DFT results

compound & space group & case & method & remark & result & measured \\
\hline
Cs3Rb2AuBi2 & R-3m, #166 & neutral Rb vacancy defect (Vac(Rb)), 32-atom cell & DFT (r2SCAN) & - & mean outward NN displacement Δr around the defect -0.281 angstrom; maximum host-atom displacement Δr_max 0.735 angstrom & - \\
(110) InHBr surface & C2/m, #12 & 12.7 Å film & hybrid DFT (HSE06) & doubtful: the cells may differ in a second way, such as a distortion that only some of them made, so their differences needn't come from the stated change & calculated band-gap energy 3.00 eV & - \\
Zr3CoSi2 & Pnma & (001) surface, 10.3 Å film & hybrid DFT (HSE06) & - & work function Φ 4.05 eV & - \\
(110) TiNb2Mo3 surface & P4/mmm, #123 & 9.0 Å film & DFT (r2SCAN) & - & surface energy 2.51 J m⁻² & - \\
Sc3Co2In4 & P-6 & Mn substituting for Co (6-fold site), 1 in 6 & rVV10 & - & energy of substitution 0.71 eV & - \\
(100) YMn2Ge2 surface & I4/mmm, #139 & 3.9 Å film & DFT (PBEsol) & - & magnetic moment per atom 1.16 Bohr magnetons per atom & - \\
CsLiSeO4 & F-43m & (110) surface, 11.5 Å film & DFT (r2SCAN) & - & ionization potential 6.63 eV & - \\
Cr3CoTe8 & C2/m, #12 & 2D form, 1 layer & rVV10 & - & magnetic moment per atom 0.62 Bohr magnetons per atom & - \\
Na2Pb25Se27 & I4mm, #107 & middle pair & GFN1-xTB (tight binding) & - & pair association energy (negative favors association) 1.096 eV & - \\
Mg2Sn2GeO8 & C2 & - & rigid-ion Morse (force field) & - & B0 130 GPa & - \\
Y3Zn2Ga & - & slab cut parallel to the (110) plane, about 8 Å thick, with Al for the outermost Ga & mBEEF & - & calculated band-gap energy 0.00 eV & - \\
(11-20) NbMoN2 surface & P63/mmc, #194 & 4.3 Å film & DFT (PBEsol) & - & surface energy 2.96 J m⁻² & - \\
YMnGeO5 & P-1, #2 & - & DFT (PBEsol) & - & calculated largest energy gap near the Fermi level 0.555 eV; calculated energy separation between the highest filled and lowest empty states 0.555 eV & - \\
Hf4C3S & R-3m, #166 & neutral H interstitial defect (H(i)), 32-atom cell, from the pure elements & DFT (r2SCAN) & - & E_f 1.27 eV & - \\
Rh3Ga5 & P-1 & Pb substituting for Ga (site 3 of 5), 1 in 20 & MACE-MPA-0 (machine-learned potential) & - & energy of substitution 1.82 eV & - \\
eta-carbide-type Ti3Cu3O & - & Cl-on-O substitution (Cl(O)), 1 in 4 & DFT (PBEsol) & doubtful: two programs disagree under PBEsol & energy of substitution 4.66 eV & - \\
orthorhombic Cd2SnO4 & - & - & DFT (r2SCAN) & - & cell parameter a 5.587 angstrom; b lattice parameter 9.935 angstrom; cell length c 3.200 angstrom & a = 5.546, b = 9.888, c = 3.193 Å (diffraction, on the paper's own axes) \\
(010) BaAg5Ga2 surface & Immm, #71 & 7.5 Å film & r2SCAN+D4 & doubtful & density of states within about 0.2 eV of the Fermi energy 0.458 states/eV per atom & - \\
(010) Co2P2O7 surface & P21/c, #14 & 14.5 Å film & DFT (PBEsol) & not the ground state & electron affinity (EA) 5.47 eV & - \\
CuC2NH2Br & - & Te-on-Br substitution (Te(Br)) in a sheet, 25% Te & hybrid DFT (HSE06) & doubtful: a missing or small moment may come from starting with too little spin, or none & work function Φ 4.69 eV & - \\
Sn3Ge5C2 & Imm2, #44 & - & rev-vdW-DF2 & without LO-TO splitting & ω_max(Γ) 454 1/cm & - \\
Ba2Ag2S2Se & P-1, #2 & - & M08-SO & - & calculated largest energy gap near the Fermi level 3.777 eV; calculated energy separation between the highest filled and lowest empty states 3.777 eV & - \\
B6P5Sb & Cm & neutral Cu interstitial, 48-atom cell, from the pure elements & hybrid DFT (HSE06) & doubtful: it includes the strain energy of another functional's geometry & E_f 4.25 eV & - \\
(110) RbCrCl3 surface & C2/c, #15 & 12.0 Å film & DFT (PBEsol) & not the ground state & magnetic moment per atom 0.80 Bohr magnetons per atom & - \\